Simulation summary

formula & space group & system & method & remark & result & observed \\
\hline
GaZnBa2AsO3 & P21/c, No. 14 & - & r²SCAN & - & calculated band gap 0.8 eV & - \\
perovskite TiCaO3 & Pnma, No. 62 & - & derived from the study of a defect (r2SCAN, against HSE06's band edges), and from the study of self-trapping (r2SCAN, with the carrier's self-interaction removed) & - & cost of replacing a hole by a proton -1.27 eV & - \\
GaIn4Pd3Cs3 & P-6m2, No. 187 & - & r2SCAN+rVV10 & - & formation energy -0.3 eV per atom & - \\
Mg15Te4Se11(1 0 -1) surface & P21, No. 4 & - & r²SCAN & - & ionization energy 6.2 eV & - \\
LaCoO3 & R-3c & - & r2SCAN+U & - & density 7.32 g/cm³; energy above competing phases -27 meV/atom & density 7280 kg/m³ (298 K, theoretical density from lattice constants) \\
TlAuS2 & P4212 & - & r²SCAN & - & shear modulus 11 GPa; Young's modulus 30 GPa & - \\
Pd5Ge3 & C2/c & (31-3) surface & r²SCAN & - & work function 4.8 eV & - \\
Hf3Sr8Ge5O24 & Pm-3m, No. 221 & - & r²SCAN & - & magnetic moment 0.0 μB per atom & - \\
Be5Cu9AgSi5Te20 & I-4, No. 82 & - & HSE06 & - & calculated band gap 1.3 eV & - \\
ZnIrZr & Cmcm, No. 63 & - & r²SCAN & - & density 11.33 g/cm³; energy above competing phases -118 meV/atom; cohesive energy 5.57 eV/atom; states at Fermi level 0.37 per eV per atom & - \\
HgAg4Ge2S7 & Cc, No. 9 & - & r²SCAN & - & density 5.24 g/cm³; energy above competing phases 3 meV/atom; cohesive energy 3.18 eV/atom & density 5.321 g/cm³ (monoclinic, calculated from X-ray cell) \\
C14 Ni3Ti2Si & - & - & r²SCAN & - & shear modulus 108 GPa; Young's modulus 275 GPa & - \\
SnI4 & Pa-3, No. 205 & - & HSE06+D3 & - & volume 42 Å³ per atom & volume 46.07 Å³/atom (diffraction) \\
PtCo3 & Pmma, No. 51 & - & r²SCAN & - & shear modulus 102 GPa; Young's modulus 263 GPa & - \\
Cd4Ag15O20(1 1 0) surface & P4/m, No. 83 & - & r²SCAN & perhaps lowered by a distortion & surface energy 0.5 J/m² & - \\
ordered In0.5Al0.5Sb & P-4m2, No. 115 & - & HSE06 & - & calculated band gap 1.3 eV & - \\
Sn2Hg3Ag4Se9 & P1, No. 1 & Pd_Ag & the study of a defect (r2SCAN+rVV10, against HSE06's band edges) & - & defect's formation energy in mid-gap, under the growth that favours it 1.19 eV & - \\
In8BeZn4CdPbSe20 & I-4, No. 82 & Ag_i & r2SCAN+rVV10 & - & binding energy of one added Ag atom 0.08 eV; volume that one added Ag atom takes up 33.6 Å³; change of the cell's net moment with one Ag atom added 0.99 μB & - \\
Cu2MnAl Heusler alloy & Fm-3m & - & GGA-PBEsol & - & calculated band gap 0.0 eV & band gap 0 eV (Heusler, metallic, no gap) \\
Zr3CsSe6 & P-31m, No. 162 & - & r²SCAN & - & density 4.29 g/cm³; energy above competing phases -8 meV/atom; cohesive energy 4.95 eV/atom; states at Fermi level 0.38 per eV per atom & - \\
Bi4SnIn4(3 0 1) surface & I4/m, No. 87 & - & RPBE & relaxed again to a c axis 6% longer than its try's & adsorption energy of OH by RPBE 0.28 eV; adsorption energy of H less that of OH by RPBE 0.21 eV & - \\
Sc2Hf2B7H & R-3m & - & r²SCAN & - & formation energy -1.0 eV per atom & - \\
NiSc2Si2 & C2/m, No. 12 & - & r²SCAN & - & mean energy of a set of vacancies 2.05 eV & - \\
MgWO4·H2O & Pnma, No. 62 & - & r²SCAN & - & calculated band gap 5.5 eV & - \\